Computed values

GGA-PBEsol run on Ge3N4 in P31c finished: mean electronic relative permittivity = 5.192, long-wavelength refractive index (mean over directions) = 2.279, birefringence (extraordinary less ordinary index) = -0.011 [lab value: Ge3N4 (Fd-3m): refractive index = 2.4 (Brillouin scattering combined with laser ultrasonics)]